Simulation summary

SevenNet-l3i5 (machine-learned potential) run on barium strontium titanium sulfide (BaSrTi2S6) (space group P4/mmm) (remark: without LO-TO splitting) finished: ω_max(Γ) = 418 cm-1
r²SCAN run on MoCSi (space group I4mm) (remark: without LO-TO splitting) finished: ω_max(Γ) = 447 cm-1
SevenNet-0 (machine-learned potential) run on Mo2Te3S, freestanding sheet, +4.8% equibiaxial in-plane strain (remark: without LO-TO splitting) finished: ω_max(Γ) = 301 cm-1
CHGNet 0.3.0 (machine-learned potential) run on t-HfO2, under biaxial strain of -2% in the (001) plane (remark: without LO-TO splitting) finished: ω_max(Γ) = 650 cm-1 [lab value: unstrained HfO2 (P21/c): highest zone-centre phonon 773 cm⁻¹ (Raman scattering)]
LDA run on GaAl2B2As5 (space group Imm2) (remark: without LO-TO splitting) finished: ω_max(Γ) = 618 cm-1
PBE run on TiSiC2 (space group P63mc) (remark: without LO-TO splitting) finished: ω_max(Γ) = 780 cm-1
LDA run on Au5HCl4 (space group I4/mmm) (remark: doubtful: it relaxed to a cell whose proportions differ from the given one's by over 8%; without LO-TO splitting) finished: ω_max(Γ) = 281 cm-1
PBEsol run on copper indium oxide (CuInO2) (space group P63/mmc), cell parameters taken from CuGaO2 (remark: without LO-TO splitting) finished: ω_max(Γ) = 921 cm-1 [lab value: unstrained CuInO2 (3-layer polytype, R-3m): highest zone-centre phonon 678 cm⁻¹ (powder, Raman)]
PBEsol run on AgSn2As2 (space group R-3m) (remark: without LO-TO splitting) finished: ω_max(Γ) = 166 cm-1
MACE-MPA-0+D3(BJ) (machine-learned potential) run on silver indium sulfide (AgInS2) (space group I-42d), cell parameters taken from AgInSe2 (remark: without LO-TO splitting) finished: ω_max(Γ) = 280 cm-1
PBE run on indium tungsten oxide (In2WO6) (space group P42/mnm), under biaxial strain of -1% in the (001) plane (remark: without LO-TO splitting) finished: ω_max(Γ) = 812 cm-1
PET-OMAD-S (machine-learned potential) run on Hg5Se2Te3 (space group Cm) (remark: without LO-TO splitting) finished: ω_max(Γ) = 165 cm-1
PBEsol+D3(BJ) run on KI (space group Fm-3m) (remark: without LO-TO splitting) finished: ω_max(Γ) = 117 cm-1 [lab value: KI (Fm-3m): highest zone-centre phonon 101 cm⁻¹ (film, far-infrared transmission)]
MACE-MPA-0 (machine-learned potential) run on Na2In2O3Se (space group Imm2) (remark: without LO-TO splitting) finished: ω_max(Γ) = 453 cm-1
PET-OMat-S (machine-learned potential) run on sinoite (Si2N2O), ε_biax = -3% in the (010) plane, all other strains zero (remark: without LO-TO splitting) finished: ω_max(Γ) = 1078 cm-1
PBE run on Ru-Co-Al compound RuCoAl2 (space group Fm-3m), -2.4% uniaxial deformation along [111], cell otherwise fixed (remark: without LO-TO splitting) finished: ω_max(Γ) = 372 cm-1